Mn2PdIn (F-43m): theory against experiment

### Net moment
| source | value | notes |
|---|---|---|
| LDA (VWN) | 0.137 μB/atom | calculated |
| MS-PBEl | 0.073 μB/atom | calculated |
| DFT-PBEsol | 0.115 μB/atom | calculated |
| expt. | 0.115 μB | saturation moment per atom, polycrystal, 2 K, SQUID magnetometry |

### Lattice constant a
| source | value | notes |
|---|---|---|
| DFT-PBEsol | 6.247 Å | calculated |
| expt. | 6.399 Å | polycrystal, 295 K, X-ray diffraction |